Computed values

compound  space group  case  method  remark  result  experimental value
Sc4 Si1 Zn3  No. 166  (10-10) surface, 6.7 Å film  r2SCAN  -  γ_surf 1.49 J m⁻²  -
Y2Pd4Ga3Ge  P-4m2  neutral Pd-on-Ga antisite (5-fold site), 30-atom cell  PBEsol  -  D(E) averaged from about 0.4 eV below to about 0.4 eV above EF 0.513 states/eV per atom  -
Cu5 Pt6 Sb1  -  (001) film, about 12 Å thick (on the ordered crystal's own axes), with Ag for the outermost Cu  r2SCAN  -  work function φ 4.85 eV  -
rutile tin dioxide  -  Ag-for-Sn substitution (AgSn), 1 in 8  r2SCAN  doubtful  calculated largest gap near EF 0.400 eV  undoped SnO2 (rutile, P42/mnm): band gap 3.8 eV (powder, UV-vis-NIR diffuse reflectance)
Cr1 Fe1 Si2 Y1  No. 119  -  PBEsol  -  bulk modulus 142 GPa  -
α-Sr2CrO4  -  (001) surface, 12.6 Å film  r2SCAN  -  γ_surf 0.70 J m⁻²  -
ordered AgIn0.5Ga0.5Se0.5Te1.5  No. 1  -  PBEsol  -  polycrystalline transverse sound velocity 1.637 km s⁻¹; Debye characteristic temperature from elastic data 176.6 K  -
Ni3 Sn2  No. 166  (10-11) surface, 8.8 Å film  r2SCAN+rVV10  -  D(E) averaged from about 0.2 eV below to about 0.2 eV above EF 0.700 states/eV per atom  -
C1 Ge3  No. 44  -  AM05  doubtful: it includes the strain energy of another functional's geometry  ΔE_mix vs. P63/mmc Ge and P63/mmc C 434.3 meV/atom  -
Ca3IrAl3Si2  P-62m  (10-10) surface, 17.8 Å film  HSE06  doubtful: it includes the strain energy of another functional's geometry  γ_surf 1.07 J m⁻²  -
La3 Sb5 Ti1  No. 193  -  rev-vdW-DF2  -  D(E) averaged from about 0.4 eV below to about 0.4 eV above EF 0.375 states/eV per atom  -
ordered Sb2Se1.5Te1.5  No. 71  (100) surface, 8.5 Å film  r2SCAN+rVV10  doubtful  D(E) averaged from about 0.2 eV below to about 0.2 eV above EF 0.349 states/eV per atom  -
Au6 Ca1 Zn6  No. 191  neutral Zn-on-Au antisite (ZnAu) (15-fold site), 39-atom cell, from the pure elements  r2SCAN  -  ΔEf 0.08 eV  -
BiSeBr (bismuth selenobromide)  No. 156  sheet, 4 layers  rVV10  doubtful  ionization potential 5.06 eV  -
Y3PTe2  P-3m1  (10-10) surface, 14.3 Å film  SCAN+rVV10  doubtful: it includes the strain energy of another functional's geometry  γ_surf 1.21 J m⁻²  -
Al1 Ga2 In1 N1 P3  No. 8  -  PBEsol  -  enthalpy of formation -0.31 eV per atom  -